{"compound": "Li3TaO4", "space_group": "C2/m", "system": "+2% biaxial strain in the (001) plane", "method": "hybrid DFT (HSE06)", "calculated bandgap energy [eV]": 4.00, "measured": "unstrained Li3TaO4 (alloy, Fm-3m): band gap 4.65 eV"}
{"compound": "Sn2TaSe4Te2", "space_group": "P3m1", "method": "BEEF-vdW", "volume [Å³ per atom]": 29.2}
{"compound": "SnGe", "space_group": "P-6m2", "system": "-2% uniaxial strain along [0001]", "method": "DFT-PBEsol", "D(E) averaged from about 0.2 eV below to about 0.2 eV above EF [states/eV per atom]": 0.053, "elastic strain energy [meV/atom]": 4.332, "uniaxial normal stress (compression negative) [GPa]": -2.329}
{"compound": "Ag2O3", "space_group": "Fdd2", "system": "-3% biaxial strain in the (100) plane, other dimensions held", "method": "r²SCAN0", "calculated smallest valence-to-conduction band gap at the same k-point [eV]": 3.163, "elastic strain energy [meV/atom]": 19.09, "mean in-plane stress (negative in compression) [GPa]": -8.897}
{"compound": "orthorhombic YRuCu", "space_group": "Imma, no. 74", "system": "+2% biaxial strain in the (001) plane", "method": "r²SCAN+SOC", "volume [Å³ per atom]": 17.2}
{"compound": "double perovskite Sr2CrSbO6", "space_group": "C2/m, no. 12", "method": "optPBE-vdW", "magnetic moment per atom [μ_B/atom]": 0.30}
{"compound": "InSnCrF6", "space_group": "P3", "method": "DFT (LDA)", "largest atomic spin magnetic moment [Bohr magnetons]": 2.698}
{"compound": "CdZnSi2SbP3", "space_group": "P1", "method": "DFT (LDA)", "enthalpy of formation [eV/atom]": -0.14}
{"compound": "tetragonal Ta5Cr", "space_group": "P4/mmm, no. 123", "method": "r²SCAN+rVV10", "D(E) averaged from about 0.2 eV below to about 0.2 eV above EF [states/eV per atom]": 1.218}
{"compound": "AgGaSnO4", "space_group": "I-4", "method": "r²SCAN+D3(BJ)", "me* [mₑ]": 0.31}
{"compound": "Cs2Rb6Te3Se", "space_group": "Fmm2", "method": "N12", "enthalpy of formation [eV/atom]": -0.88}
{"compound": "orthorhombic Cr2Fe", "space_group": "Cmcm, no. 63", "method": "DFT (r2SCAN)", "remark": "doubtful", "volume [Å³ per atom]": 11.6}
{"compound": "monoclinic Cd2MnI5Cl", "space_group": "Cm, no. 8", "system": "+3% uniaxial strain along [100]", "method": "rVV10", "lowest optical phonon frequency at Γ (imaginary shown as negative) [cm⁻¹]": 30.95}
{"compound": "rhombohedral LaCo2Al", "space_group": "R-3m, no. 166", "system": "on the lattice of LaPd2Al", "method": "DFT-PBEsol", "D(E) averaged from about 0.2 eV below to about 0.2 eV above EF [states/eV per atom]": 1.152, "average Fermi velocity [10⁵ m/s]": 2.188, "degree of spin polarisation around EF [%]": -31.31, "largest atomic spin magnetic moment [Bohr magnetons]": 0.794}
{"compound": "rhombohedral AlB3N3As", "space_group": "R3m, no. 160", "method": "HISS+SOC", "calculated bandgap energy [eV]": 0.00}
{"compound": "MgPb2SnTe4", "space_group": "P2/m", "method": "DFT (r2SCAN)", "volume [Å³ per atom]": 32.1}
{"compound": "La2AlInO6", "space_group": "R-3", "method": "SevenNet-0+D3(BJ) (machine-learned potential)", "lowest optical phonon frequency at Γ (imaginary shown as negative) [cm⁻¹]": 55.17}
{"compound": "tetragonal Ti4RhPd", "space_group": "P4/mmm, no. 123", "system": "-1% biaxial strain in the (001) plane", "method": "PET-OMat-S (machine-learned potential)", "volume [Å³ per atom]": 15.7}
{"compound": "cubic In3BN4", "space_group": "P-43m, no. 215", "method": "DFT (r2SCAN)", "volume [Å³ per atom]": 12.5}
{"compound": "orthorhombic Sc5AlN6", "space_group": "Cmmm, no. 65", "method": "DFT-PBEsol", "remark": "without LO-TO splitting", "top zone-centre optical mode [cm⁻¹]": 628}
{"compound": "tetragonal KZn2AlS4", "space_group": "I-42m, no. 121", "method": "DSH", "calculated smallest valence-to-conduction band gap at the same k-point [eV]": 3.699}
{"compound": "monoclinic SrSnHgO2Cl2", "space_group": "Cm, no. 8", "method": "DFT-PBEsol", "lowest optical phonon frequency at Γ (imaginary shown as negative) [cm⁻¹]": 61.01, "⟨ε∞⟩": 4.702, "direction-averaged n(0)": 2.168}
{"compound": "cubic CdO", "space_group": "Fm-3m, no. 225", "system": "+1.6% biaxial strain in the (001) plane", "method": "WC", "D(E) averaged from about 0.2 eV below to about 0.2 eV above EF [states/eV per atom]": 0.195, "average Fermi velocity [10⁵ m/s]": 2.285}
{"compound": "orthorhombic SrYPt2", "space_group": "Amm2, no. 38", "method": "DFT-PBEsol", "volume [Å³ per atom]": 23.3}
{"compound": "monoclinic Ag3Co3SeS5", "space_group": "Cm, no. 8", "method": "DFT-PBEsol", "remark": "doubtful: the gap is so narrow that the bands may be crossed or inverted", "calculated bandgap energy [eV]": 0.10}
{"compound": "Sn5S2Se2Te", "space_group": "R3m", "system": "+2.4% biaxial strain in the (10-10) plane, other dimensions held", "method": "DFT-PBEsol", "elastic strain energy [meV/atom]": 11.32, "mean in-plane stress (negative in compression) [GPa]": 2.750}
{"compound": "tetragonal B2AsN", "space_group": "P-4m2, no. 115", "system": "+1% biaxial strain in the (001) plane", "method": "DFT-PBEsol", "elastic strain energy [meV/atom]": 2.275, "mean in-plane stress (negative in compression) [GPa]": 4.274}
{"compound": "tetragonal Zn4SSe3", "space_group": "I-42m, no. 121", "system": "+2% uniaxial strain along [001]", "method": "hybrid DFT (HSE06)", "calculated bandgap energy [eV]": 2.55}
{"compound": "ScTi5", "space_group": "P-62m", "system": "on the lattice of ScHf5", "method": "DFT-PBEsol", "remark": "doubtful", "e-ph resistivity at room temperature (I ∥ ab) [μΩ·cm]": 183.0, "phonon-limited resistivity along the c axis at room temperature [μΩ·cm]": 275.5, "λep": 1.020, "electron mean free path at room temperature [nm]": 0.925}
{"compound": "monoclinic CsKAgSb", "space_group": "P21/m, no. 11", "method": "BEEF-vdW", "elastic Debye temperature θD [K]": 127.2}
{"compound": "trigonal Bi2STeCl2", "space_group": "P3m1, no. 156", "system": "-1% uniaxial strain along [0001]", "method": "DFT (LDA)", "remark": "without LO-TO splitting", "top zone-centre optical mode [cm⁻¹]": 254}
{"compound": "trigonal Pt3CuAl2", "space_group": "P3m1, no. 156", "method": "PET-OMat-S (machine-learned potential)", "C44 [GPa]": 15.02, "Poisson's ratio (Voigt–Reuss–Hill average)": 0.429, "longitudinal wave velocity of the polycrystalline aggregate [km s⁻¹]": 3.794, "transverse acoustic velocity vT in polycrystalline form [km s⁻¹]": 1.335, "elastic Debye temperature θD [K]": 183.3}